First-principles data

With r²SCAN+D3, we obtain for H8KN3 (space group No. 20) an enthalpy of formation of -0.4 eV/atom.
With GGA-PBEsol, we obtain for La3CuIn5 (space group P-62m) an enthalpy of formation of -0.5 eV/atom.
With r²SCAN+rVV10, we obtain for CuHg4Se5 (space group I-4m2) an enthalpy of formation of -0.2 eV/atom.
Calculations on Ba3GeS4 (space group No. 160) with r²SCAN yield an enthalpy of formation of -1.9 eV/atom.
Calculations on InOSc3 (space group No. 221) with r²SCAN yield an enthalpy of formation of -1.6 eV/atom.
With vdW-DF-cx, we obtain for MoNb2Te2 (space group No. 139) an enthalpy of formation of -0.3 eV/atom.
With r²SCAN+rVV10, we obtain for potassium tetrafluorobromate (KBrF4) (space group No. 140) an enthalpy of formation of -1.8 eV/atom. Measurements on it find a formation enthalpy of -967.4 kJ/mol, or -1.671 eV/atom (quoted from Shagalov's 2010 dissertation).
With r²SCAN, we obtain for O6Sc2W (space group No. 136) an enthalpy of formation of -3.2 eV/atom.
Calculations on LiSn2 (space group No. 123) with r²SCAN yield an enthalpy of formation of -0.2 eV/atom.
With r²SCAN, we obtain for Ba2F6Mg (space group No. 139) an enthalpy of formation of -4.1 eV/atom.
Calculations on LiScCu2Sb2 (space group P-4m2) with HSE06 yield an enthalpy of formation of -0.6 eV/atom.
With HSE06, we obtain for Li2Zn4O5 (space group I-4) an enthalpy of formation of -1.6 eV/atom.